{"compound": "betaII-Li2FeSiO4", "method": "r2SCAN+U", "volume [Å³/atom]": 10.3, "measured": "volume = 10.44 Å³/atom (diffraction)"}
{"compound": "ZnFe2O4", "space_group": "Imma", "method": "r2SCAN+U", "energy of formation [eV/atom]": -1.68, "measured": "ZnFe2O4 (franklinite, Fd-3m): formation enthalpy = -1171.9 kJ/mol, or -1.7352 eV/atom (298 K)"}
{"compound": "LaWN3", "space_group": "R3c", "method": "r2SCAN's bands fitted to HSE06's (with spin-orbit coupling)", "band gap of the bands used, in HSE06 with spin-orbit coupling [eV]": 1.91}
{"compound": "LiLa3Se4", "space_group": "Cmmm", "method": "r2SCAN+rVV10", "density [g/cm³]": 5.66, "energy above competing phases [meV/atom]": 28, "cohesive energy [eV/atom]": 5.25, "states at Fermi level [per eV per atom]": 0.39}